MgCu2 (space group P6/mmm); r²SCAN; volume: 14 Å³/atom; vs expt.: MgCu2 (Fd-3m): volume 14.42 Å³/atom (diffraction)
W3MoS8 (space group P-6m2); PBE+D3(BJ); volume: 17 Å³/atom
defect chalcopyrite ZnAl2Se4; PET-OMAD-S (machine-learned potential); volume: 24 Å³/atom; vs expt.: volume 23.58 Å³/atom (diffraction)
Li2TaNbO6 (space group R3); SevenNet-0 (machine-learned potential); volume: 11 Å³/atom
SrCaCu2Se4 (space group P4/mmm); GGA-PBE; volume: 24 Å³/atom
In2GaAsSb2 (space group Pmn21), +2.4% uniaxial strain along [100]; r²SCAN; volume: 31 Å³/atom
GaAl2 (space group I4/mmm); PET-OMat-S (machine-learned potential); volume: 17 Å³/atom
GaN (space group P-6m2); MACE-MPA-0 (machine-learned potential); volume: 10 Å³/atom; vs expt.: GaN (P63mc): volume 11.52 Å³/atom (diffraction)
rocksalt MgTe, relaxed from P3221; GGA-PBEsol; volume: 26 Å³/atom; vs expt.: MgTe (P63mc): volume 32.42 Å³/atom (diffraction)
WS2 (space group Fd-3m); SevenNet-0 (machine-learned potential); volume: 17 Å³/atom; vs expt.: WS2 (R3m): volume 17.74 Å³/atom (diffraction)
In2Sn2O7 (space group C2/m), at 6 GPa; PET-OMAD-S (machine-learned potential); volume: 14 Å³/atom
Hf3NbO8 (space group Pm-3m), +1.5% biaxial strain parallel to (001); GGA-PBEsol; volume: 11 Å³/atom